Crystal, Symmetry, Case, observed, Method, Remark, Result
Mn3Cu3Sn2, P-6m2, -, -, DFT (PBE), -, volume 14.7 Å³ per atom
ScInYN3, P-3m1, "(0001) biaxial strain, ε = +1.5%", -, MACE-MPA-0+D3(BJ) (machine-learned potential), -, volume 13.1 Å³ per atom
TiBiRu2O6, R3, -, -, MACE-MPA-0 (machine-learned potential), without LO-TO splitting, highest zone-center phonon frequency 556 cm⁻¹
NiBi2HfO6, R3, -, -, DFT (PBEsol), -, formation energy -1.75 eV per atom
Sn2Sc2Se5, Cm, -, -, DFT (PBE), -, hole mass (harmonic mean over directions) 0.537 m_e
IrPtGe2, Pmc21, "-3.6% (010) biaxial strain, out-of-plane dimension fixed", -, DFT (r2SCAN), -, density of states within about 0.2 eV of the Fermi level 0.137 states/eV per atom
SnMoSe4, P-6m2, "+2.25% (0001) biaxial strain, out-of-plane dimension fixed", -, LDA (VWN), -, calculated band gap 0.00 eV
orthorhombic copper germanium selenide, -, -, "Cu2GeSe3 (Cc): volume 21.48 Å³/atom (293 K, diffraction)", DFT-LDA, -, volume 21.1 Å³ per atom
La4Y2O9, C2/m, "(001) biaxial strain, ε = +3%", -, DFT (PBE), -, lattice constant a 14.31 Å; lattice constant b 3.978 Å; lattice constant c 8.735 Å; density 6.059 g/cm³; mean distance to the nearest neighbour 2.314 Å; shortest distance from La to its first shell of neighbours 2.350 Å
ordered Zr0.5Ti0.5O2, Pnc2, -, -, rigid-ion Morse (force field), -, volume 11.6 Å³ per atom
tetragonal lead titanate, P4mm, -, "volume 12.68 Å³/atom (298 K, diffraction)", DFT (PBEsol), -, volume 12.6 Å³ per atom
YGa2Al3N6, P3m1, -, -, DFT (PBE), -, hole mass (harmonic mean over directions) 1.038 m_e
LaNiGa2, Cmmm, "(001) biaxial strain, ε = +0.75%", -, DFT-LDA, -, "density of states within about 0.2 eV of the Fermi level 0.707 states/eV per atom; energy relative to the unstrained cell 0.944 meV/atom; mean in-plane stress, positive in tension 1.348 GPa"
CrMoO6, P4/mmm, -, -, DFT (PBE), -, formation energy -1.46 eV per atom
Sc2TaVO8, I-4, -, -, DFT (PBEsol), -, mean electron effective mass 3.26 electron masses
ordered Ga0.5Al0.5As, Pmc21, -, -, GFN1-xTB (tight binding), -, energy relative to the Pmn21 order -3.898 meV/atom